Simulation summary

Ge₃Si in P2₁/m, biaxially strained by +2% in the (001) plane, cell otherwise fixed by DFT (PBEsol) => E_strained − E_unstrained 9.641 meV per atom, mean in-plane stress (negative in compression) 3.408 GPa
C₆HF₅O in Cc by HSE06+D3(BJ) => cell volume per atom 11.8 Å³ per atom; vs experiment: volume = 12.02 Å³/atom (292 K, diffraction)
CoRhSe₄V in Cm by DFT (r2SCAN) => E_f -0.61 eV/atom
SnSi5N8 in I-4 by GFN1-xTB (tight binding) => cell volume per atom 10.9 Å³ per atom
Li₂Nb₂O₇Sr in I4/mmm by DD-r²SCANH => calculated energy gap 3.61 eV
Ca₂PtSn in Cmc2₁ by DFT (PBEsol) => calculated energy gap 0.00 eV
Nb₅Ni₂ in I4/mmm, external pressure of 4 GPa by hybrid DFT (HSE06) => DOS near E_F (about ±0.2 eV) 0.774 states/eV per atom
B₂Ru₃Yb in P6/mmm by DFT (PBEsol) (remark: doubtful: two programs disagree under PBEsol) => DOS near E_F (about ±0.2 eV) 1.708 states/eV per atom
sulfur (S) in P2₁/c, external pressure of 2 GPa by AK13 => directionally averaged hole effective mass (harmonic mean) 1.875 m_e
Ruddlesden-Popper Ba₂O₄Zr in I4/mmm, +1% [001] uniaxial strain by DFT (LDA) => E_strained − E_unstrained 0.866 meV per atom, tension-positive uniaxial stress 1.796 GPa
AlMg₂N₄Sb in Pmn2₁, -1.5% [001] uniaxial strain by DFT (r2SCAN) => electron effective mass m* 0.25 m_e
GeTe₃Tl in P2₁/m by DFT (PBEsol) (remark: doubtful: the cell's symmetry or starting geometry may have kept it from a lower structure) => cell volume per atom 29.3 Å³ per atom
FeKSe₂ in C2/c, biaxially strained by +1.5% in the (001) plane, cell otherwise fixed by hybrid DFT (HSE06) (remark: doubtful: the k-points may have missed a band edge, or a crossing of bands) => calculated energy gap 2.08 eV
F₃O₃SeTl₃ in R3m by SevenNet-0 (machine-learned potential) => cell volume per atom 18.2 Å³ per atom
yttrium disilicate (Y₂Si₂O₇) in Fd3̄m by hybrid DFT (HSE06) => calculated energy gap 6.72 eV
AlAs₆GaIn₄ in Cm, ε_biax = +1.6% in the (001) plane by DFT (r2SCAN) => cell parameter a 18.70 Å, b-axis length 4.279 Å, length of lattice vector c 8.352 Å, theoretical density 5.138 g/cm^3, average nearest-neighbor distance ⟨d_NN⟩ 2.570 Å, shortest In–X distance (X in the first shell) 2.630 Å
Cs₂CuI₆Ir in Fm3̄m by HSE03 => calculated lowest direct bandgap 0.598 eV
AlBN₂ in Pca2₁, ε_biax = +3% in the (001) plane by DFT (PBEsol) => cell volume per atom 8.1 Å³ per atom
CCr₂PtW in P4/mmm, in the unit cell of WCr₂PtN by DFT (PBEsol) => bulk elastic modulus 295 GPa
Au₂Ni in Cmcm by TM => spectral reflectance at 589 nm 62.39 %, 589 nm refractive index 2.612, k at 589 nm 3.838, 193 nm refractive index 1.503, k at 193 nm 1.586
CoNi3Al2 in P4mm by DFT (r2SCAN) => DOS near E_F (about ±0.2 eV) 0.516 states/eV per atom, spin polarization around the Fermi energy -15.19 %, maximum local spin moment 1.566 μB
CoFe₆Ni in Cmmm by DFT (PBEsol) => E_f 0.02 eV/atom
Mo₂O₈V in P3̄m1 by SCAN => magnetization M 0.09 μ_B/atom
AlAsBa₂Sn in P2₁/m by GAM => E_f -0.25 eV/atom
Al₅Co₂Ni₂Pt in P2/m by SevenNet-l3i5 (machine-learned potential) => bulk elastic modulus 173 GPa
cubic TiS2 in Fd-3m, -2% biaxial strain in the (110) plane by DFT (LDA) => E_strained − E_unstrained 6.018 meV per atom, mean in-plane stress (negative in compression) -2.720 GPa
Mo₂NiRh in Pmmn, ε_biax = +0.75% in the (001) plane by MACE-MPA-0 (machine-learned potential) => E_strained − E_unstrained 2.336 meV per atom, mean in-plane stress (negative in compression) 3.496 GPa
CuO in P42/mmc, +3% shear strain between [001] and [100] by PBEsol+DMFT => maximum PM-phase persistent d-shell moment 0.832 μB, highest instantaneous on-site magnetic moment of the d electrons 0.937 μB
bcc tungsten, -0.75% [111] uniaxial strain by DFT (LDA) => average electron speed at the Fermi level 8.042 10⁵ m/s
NV₆ in P3̄1m by DFT (r2SCAN) => calculated energy gap 0.00 eV
bismuth selenide (Bi₂Se₃) in P31c, ε_biax = +1% in the (101̄0) plane by DFT (r2SCAN) => length of lattice vector c 7.545 Å, theoretical density 6.961 g/cm^3, average nearest-neighbor distance ⟨d_NN⟩ 2.703 Å, shortest Se–X distance (X in the first shell) 2.675 Å, longest Se bond length in the first coordination shell 3.097 Å, lattice strain Δd/d_0 of the (101̄0) planes -0.664 %; vs experiment: unstrained Bi2Se3 (R-3m): density = 7.7 g/cm³ (293 K)
Rh2VAl in Fm-3m by RPA@PBEsol (remark: doubtful: it includes the strain energy of another functional's geometry) => E_f -0.70 eV/atom